Computed values

Calculations on LiCdHgGaTe₄ in I4̄, No. 82 with PBEsol yield a formation energy of -0.4 eV per atom. Calculations on cobalt palladium nickel silicide (CoPdNi₂Si₄) in Pm, No. 6 with mBEEF (remark: doubtful: it includes the strain energy of another functional's geometry) yield a formation energy of -0.5 eV per atom. Calculations on W₄S₆TeSe in Pm, No. 6 with r2SCAN+D3(BJ) yield a formation energy of -0.8 eV per atom. Calculations on Cu₂MnSiS₄ in I4̄2m, No. 121 with SevenNet-0 (machine-learned potential) yield a formation energy of -0.5 eV per atom. Calculations on PbGe₂Se₃ in Cmcm, No. 63 with optPBE-vdW (remark: doubtful: it includes the strain energy of another functional's geometry) yield a formation energy of -0.2 eV per atom. With AM05, we obtain for the Mg-Zr compound Mg₅Zr₄ in I4/mmm, No. 139 (remark: doubtful: it includes the strain energy of another functional's geometry) a formation energy of 0.0 eV per atom. Calculations on a sheet of SnPO₃F in P2₁/c, No. 14 (1 monolayer) with vdW-DF-cx yield a formation energy of -2.0 eV per atom. Calculations on As₂Se₃ in Pnma, No. 62 with PET-OMAD-S (machine-learned potential) yield a formation energy of -0.1 eV per atom. In experiments on As2Se3 (phase not stated), the formation enthalpy is -24.5 kcal/mol (298 K). With LDA, we obtain for Sn3ZnO4 in Amm2 (remark: doubtful: it includes the strain energy of another functional's geometry) a formation energy of -1.3 eV per atom. Calculations on BaCu2InSe4 in I-42m with PBEsol yield a formation energy of -0.7 eV per atom. Calculations on 1T'-MoTe₂ with rVV10 yield a formation energy of -0.2 eV per atom. Experimentally, it has a formation enthalpy of -84 kJ/mol (powder, 298.15 K, quoted from O'Hare and Hope). Calculations on Li2RuBr6 in R-3 with rev-vdW-DF2 yield a formation energy of -1.1 eV per atom. Calculations on Au6Zn8Ga in R-3 with HSE06 (remark: doubtful: it includes the strain energy of another functional's geometry) yield a formation energy of -0.2 eV per atom. With HSE06, we obtain for Fr2GeP2 in Ibam a formation energy of -0.4 eV per atom. Calculations on HfSi₆C₇ in Imm2, No. 44 with mBEEF (remark: doubtful: it includes the strain energy of another functional's geometry) yield a formation energy of -0.3 eV per atom. Calculations on GaFe3N4 in P-43m with MACE-MPA-0 (machine-learned potential) yield a formation energy of 0.0 eV per atom.